Simulation summary

NaTaO3 [R3c]
functional: RPA@r2SCAN
formation enthalpy: -2.86 eV atom⁻¹
lab value: NaTaO3 (orthorhombic perovskite, Pnma): formation enthalpy = -1378 kJ/mol (powder, 298 K, oxide melt solution calorimetry with thermochemical cycle)

Mg<sub>10</sub>Zn<sub>2</sub>Sc [P-1], two solute atoms far from each other
functional: r2SCAN meta-GGA
shortest Zn···Zn pair distance d<sub>min</sub>: 4.930 Å

Ti<sub>4</sub>P<sub>5</sub> [I4/m]
functional: DFT-LDA
reflectance R at λ = 589 nm: 52.13 %
refractive index n (λ = 589 nm): 3.626
imaginary part of the refractive index at 589 nm: 2.984
refractive index n (λ = 193 nm): 1.528
imaginary part of the refractive index at 193 nm: 2.078

BaAg<sub>2</sub>Al [R-3m], (10-10)-oriented surface, 7.9 Å thick film
functional: r2SCAN+D3(BJ)
average DOS within approximately ±0.2 eV of the Fermi level: 0.597 states/eV per atom

UCu2As2 [P-3m1]
functional: PBEsol+SOC
magnetization M: 0.35 Bohr magnetons per atom

W4ReS9Te [Cm]
functional: mBEEF
average DOS within approximately ±0.4 eV of the Fermi level: 0.280 states/eV per atom
spin polarization near the Fermi level: 14.52 %
maximum site-projected spin moment: 0.622 μ_B

KDP-type H<sub>6</sub>AsNO<sub>4</sub>, S<sub>N</sub> defect, 1-in-4 replacement
functional: HSE06 hybrid DFT
remark: doubtful: it includes the strain energy of another functional's geometry
substitution energy: 4.28 eV

La4Ni3O8 [I4/mmm], Ge substituting for Ni (site 1 of 2), 1 in 6
functional: HSE06 hybrid DFT
average DOS within approximately ±0.4 eV of the Fermi level: 0.067 states/eV per atom
spin polarization near the Fermi level: 53.97 %
total magnetization of the cell: 3.998 μ_B
maximum site-projected spin moment: 1.132 μ_B